Computed values

PET-MAD-S 1.6 (machine-learned potential) predicts that α-Ga2O3 in R-3c has a K$_{0}$ of 222 GPa. Measurements on it find a bulk modulus of 220 GPa (powder, synchrotron X-ray diffraction in a diamond-anvil cell).
GGA-PBE predicts that cubic NdRuO$_{3}$ in Pm$\bar{3}$m, #221 (using the NdCoO$_{3}$ cell parameters) has a mean nearest-neighbour (NN) spacing of 2.052 Å and an average distance from the Ru site to its 6 nearest neighbors of 1.895 Å.
PET-OMat-S (machine-learned potential) gives NaNiFeAs2 in I-4m2 an elastic tensor component C$_{44}$ of 12.35 GPa.
LDA gives monoclinic LaLuTaNbO$_{8}$ in P2, #3 a calculated direct band gap of 3.687 eV.
LDA predicts that rhombohedral CrMoN$_{2}$ in R$\bar{3}$m, #166 (using the CrNbN$_{2}$ cell parameters) has a N(E) within ~0.2 eV of E$_{F}$ of 0.723 states/eV per atom, a ⟨v$_{F}$⟩ of 3.772 10⁵ m/s, a spin polarisation near the Fermi level of 18.77 % and a maximum site-projected spin moment of 2.135 Bohr magnetons.
MACE-MPA-0 (machine-learned potential) gives Ge6SSe2Te3 in C2 (-0.5% biaxial strain in the (001) plane) an energy relative to the unstrained structure of 0.170 meV atom⁻¹ and an average in-plane stress (σ$_{xx}$ + σ$_{yy}$)/2 (tensile > 0) of -0.214 GPa.
GFN1-xTB (tight binding) gives cubic indium(III) nitride (remark: without LO-TO splitting) a highest-frequency Γ mode without LO–TO splitting of 425 cm⁻¹. As measured, InN (F-43m) has a highest zone-centre phonon of 457 cm⁻¹ (film, Raman scattering).
SevenNet-0 (machine-learned potential) gives tetragonal Th$_{2}$BiPTe$_{2}$ in P$\bar{4}$m2, #115 an atomic volume of 28.8 Å^3/atom.
WC gives tetragonal Ba$_{2}$TiRuO$_{6}$ in P4/mmm, #123 ((001) biaxial strain, ε = -1.5%) (remark: doubtful) a maximum site-projected spin moment of 0.000 Bohr magnetons.
GGA-PBE gives monoclinic Pb$_{2}$ScTaS$_{6}$ in C2/m, #12 a crystallographic density D$_{x}$ of 5.971 g/cm^3, a mean nearest-neighbour (NN) spacing of 2.556 Å, a unit-cell parameter a of 11.79 Å, a b lattice parameter of 6.922 Å, a c of 6.983 Å and a lattice angle β of the conventional cell of 125.7 °.
GGA-PBE gives trigonal LiAgB$_{2}$Si$_{2}$ in P$\bar{3}$m1, #164 (at p = 3 GPa) a unit-cell parameter a of 3.409 Å, a c of 7.792 Å, a crystallographic density D$_{x}$ of 4.078 g/cm^3, a mean nearest-neighbour (NN) spacing of 2.226 Å, a distance from silver to the closest atom in its first coordination shell of 2.841 Å and a maximum first-shell bond length around silver of 2.916 Å.
LDA predicts that monoclinic In$_{3}$GaN$_{4}$ in Pc, #7 (remark: doubtful: the gap is so narrow that the bands may be crossed or inverted) has a calculated band-gap energy of 0.13 eV.
r²SCAN predicts that monoclinic Sr$_{4}$Cr$_{6}$SO$_{16}$ in C2, #5 has a calculated gap between occupied and unoccupied bands at the sampled k-points (may overestimate the band gap, reported as 0 below 0.1 eV) of 0.47 eV.
HSE06@PBE gives rock-salt NaCl in Fm-3m a calculated band-gap energy of 6.25 eV. Experimentally, NaCl (Fm-3m) has a band gap of 9.1 eV.
GGA-PBEsol gives orthorhombic Sn$_{2}$GeSi in Pmm2, #25 ((001) biaxial strain, ε = +1.5%) an energy relative to the unstrained structure of 3.187 meV atom⁻¹ and an average in-plane stress (σ$_{xx}$ + σ$_{yy}$)/2 (tensile > 0) of 1.293 GPa.
GGA-PBEsol gives tetragonal tin(IV) selenide in I$\bar{4}$2d, #122 (remark: without LO-TO splitting) a highest-frequency Γ mode without LO–TO splitting of 237 cm⁻¹.
GGA-PBEsol predicts that β-germanium(IV) nitride (initially P63/m) has a ΔE$_{f}$ of -0.19 eV atom⁻¹. Experimentally, Ge3N4 (phase not stated) has a formation enthalpy of -63 kJ/mol, or -0.0933 eV/atom.
GGA-PBE gives monoclinic Zn$_{2}$InAl$_{3}$O$_{8}$ in Cm, #8 (-4.5% equibiaxial strain in (100), other strain components zero) an energy relative to the unstrained structure of 64.64 meV atom⁻¹ and an average in-plane stress (σ$_{xx}$ + σ$_{yy}$)/2 (tensile > 0) of -23.23 GPa.
GFN1-xTB (tight binding) predicts that AlGa3P4 in R3m has an atomic volume of 22.2 Å^3/atom.
optB88-vdW gives trigonal vanadium(IV) sulfide in P$\bar{3}$m1, #164 an elastic tensor component C$_{13}$ of 18.50 GPa, an elastic tensor component C$_{33}$ of 49.65 GPa, an elastic tensor component C$_{44}$ of 18.34 GPa and an isotropic Poisson ratio (VRH) of 0.213.
HSEsol gives trigonal HfZrS$_{4}$ in P$\bar{3}$m1, #164 ((0001) biaxial strain, ε = -1.6%) a calculated band-gap energy of 1.31 eV.
PBE+D3(BJ) predicts that Mo2SSe3 in P-6m2 (+1.5% biaxial strain in the (0001) plane) has a harmonic mean of the directional hole effective masses of 0.937 mₑ, an energy relative to the unstrained structure of 5.977 meV atom⁻¹ and an average in-plane stress (σ$_{xx}$ + σ$_{yy}$)/2 (tensile > 0) of 3.375 GPa.
PET-OMAD-S (machine-learned potential) gives anti-Ruddlesden-Popper Ca$_{4}$Sb$_{2}$O in I4/mmm, #139 (remark: without LO-TO splitting) a highest-frequency Γ mode without LO–TO splitting of 346 cm⁻¹.
LDA predicts that monoclinic BaLaBiCl$_{8}$ in C2, #5 has a calculated direct band gap of 3.063 eV.
SCAN predicts that trigonal TaNbP$_{2}$ in P3m1, #156 (remark: doubtful) has a N(E) within ~0.2 eV of E$_{F}$ of 0.406 states/eV per atom.
GGA-PBEsol gives monoclinic TiGeSi in C2/c, #15 (uniaxial strain ε = +1.5% along [100]) a N(E) within ~0.2 eV of E$_{F}$ of 0.364 states/eV per atom.
GGA-PBE gives trigonal Al$_{3}$NSb$_{2}$ in P3m1, #156 ((0001) biaxial strain, ε = -2.4%) an ε$_{⊥}$ (normal to the (0001) plane) of 1.608 %.
PBE+D3(BJ) gives trigonal Sn$_{3}$SiSe$_{8}$ in P$\bar{3}$m1, #164 ((0001) biaxial strain, ε = -0.75%) a unit-cell parameter a of 3.714 Å, a c of 24.22 Å, a crystallographic density D$_{x}$ of 5.831 g/cm^3, a mean nearest-neighbour (NN) spacing of 2.658 Å, a distance from selenium to the closest atom in its first coordination shell of 2.549 Å and a maximum first-shell bond length around selenium of 2.695 Å.
PET-OMat-S (machine-learned potential) gives orthorhombic RuNiAl$_{2}$ in Cmmm, #65 (P4/mmm ordering, 67% unlike pairs) a ΔE relative to the Cmmm configuration of -10.33 meV atom⁻¹.
GGA-PBE gives rhombohedral CaZnFe$_{4}$O$_{8}$ in R3m, #160 (uniaxial strain ε = -1.5% along [1$\bar{1}$00]) (remark: doubtful: the cells may differ in a second way, such as a distortion that only some of them made, so their differences needn't come from the stated change) a magnetic moment per atom of 0.57 μ_B/atom.
GGA-PBEsol gives C11b moly disilicide an atomic volume of 13.2 Å^3/atom. Experiment gives MoSi2 (I4/mmm) a volume of 13.42 Å³/atom (diffraction).
LDA predicts that YIr2Si2 in I4/mmm (at 9 GPa) has a unit-cell parameter a of 3.962 Å, a c of 9.689 Å, a crystallographic density D$_{x}$ of 11.56 g/cm^3, a mean nearest-neighbour (NN) spacing of 2.474 Å and a volume change of -4.030 %. Experimentally, YIr2Si2 (ThCr2Si2-type (low-temperature polymorph), I4/mmm) at ambient pressure has a = 4.048 Å (300 K, powder XRD).